DFT results

MgO3Zn2 (space group C2/m); HSE06 hybrid DFT; computed widest gap near the Fermi level 3.421 eV; computed gap between filled and empty levels 3.421 eV; vs experiment: MgO3Zn2 (alloy, P63mc): band gap 3.99 eV (film, optical transmission)
Al5As3P2 (space group R3m); GGA-PBEsol; computed widest gap near the Fermi level 1.247 eV; computed gap between filled and empty levels 1.247 eV
In3AlP2As2 (space group R3m); HSE06 hybrid DFT; computed widest gap near the Fermi level 1.038 eV; computed gap between filled and empty levels 1.038 eV
C2K2Pd (space group P-3m1), neutral palladium vacancy defect (Vac_{Pd}), 30-site supercell; PW91; computed widest gap near the Fermi level 1.573 eV; computed gap between filled and empty levels 1.573 eV; vs experiment: C2K2Pd (P-3m1): optical gap 2.55 eV (at the absorption edge's inflection point, at an unstated temperature, by diffuse reflectance, on a powder)
F9LuSc2 (space group Cmmm), substitutional aluminum impurity at the scandium site (Al_{Sc}), substituted fraction x = 1/4; HSE06 hybrid DFT; computed widest gap near the Fermi level 8.875 eV; computed gap between filled and empty levels 8.875 eV
O3Sn2Zn, neutral tin-on-zinc antisite (Sn_{Zn}) in a sheet, 36-site supercell; r2SCAN meta-GGA (remark: doubtful: it relaxed to a cell whose proportions differ from the given one's by over 8%); computed widest gap near the Fermi level 2.767 eV; computed gap between filled and empty levels 2.767 eV
HLuS (space group P4/nmm); r2SCANh; computed widest gap near the Fermi level 1.271 eV; computed gap between filled and empty levels 1.271 eV
Al2Ge2KO8Rb (space group P3), substitutional hydrogen impurity at the oxygen site (H_{O}) (site 3 of 4), H doping level: 12.5%; RPBE; computed widest gap near the Fermi level 2.067 eV; computed gap between filled and empty levels 0.121 eV
zincblende gallium monophosphide; GGA-PBE; computed widest gap near the Fermi level 1.641 eV; computed gap between filled and empty levels 1.641 eV; vs experiment: band gap 2.24 eV (300 K)
cubic plumbous fluoride, substitutional antimony impurity at the lead site (Sb_{Pb}), substituted fraction x = 1/8; GGA-PBEsol; computed widest gap near the Fermi level 2.389 eV; computed gap between filled and empty levels 0.895 eV; vs experiment: undoped PbF2 (Fm-3m): band gap 5.84 eV (298 K, reflectance)
wulfenite (PbMoO4) (space group I41/a), neutral O vacancy, 24-atom cell; HSE03; computed widest gap near the Fermi level 1.444 eV; computed gap between filled and empty levels 1.218 eV; net spin moment of the cell 2 μB; largest spin moment on one atom 0.744 μB
YSc2AlN4 (space group R3m), neutral O interstitial, 32-atom cell; HSE06 hybrid DFT; computed widest gap near the Fermi level 1.177 eV; computed gap between filled and empty levels 1.177 eV
MoS8W3 (space group P-6m2), neutral sulfur vacancy defect (Vac_{S}) (site 2 of 4), 48-site supercell; rVV10; computed widest gap near the Fermi level 0.409 eV; computed gap between filled and empty levels 0.409 eV; vs experiment: Mo0.25W0.75S2 (alloy, P63/mmc): band gap 2.27 eV (1 layer, 300 K, scanning tunnelling spectroscopy)
CuPt-ordered As2GaIn (space group R3m), neutral arsenic-on-indium antisite (As_{In}), 28-site supercell; HSEsol; computed widest gap near the Fermi level 0.207 eV; computed gap between filled and empty levels 0.207 eV; vs experiment: Ga0.5In0.5As (alloy, F-43m): band gap 0.72 eV (polycrystal, 300 K, direct, n = 5e16 to 2.5e18 cm-3, photoconductivity)
Mg3S2Se4Zn3 (space group P-4m2), substitutional iron impurity at the zinc site (Fe_{Zn}) (next to 2 S and 2 Se), Fe doping level: 8.33%; DFT-LDA; computed widest gap near the Fermi level 0.829 eV; computed gap between filled and empty levels 0.028 eV
Ga2SSe (space group P6_3mc), ε_biaxial = -1.5%, strain plane (0001); PBE+D3(BJ); computed widest gap near the Fermi level 1.393 eV; computed gap between filled and empty levels 1.393 eV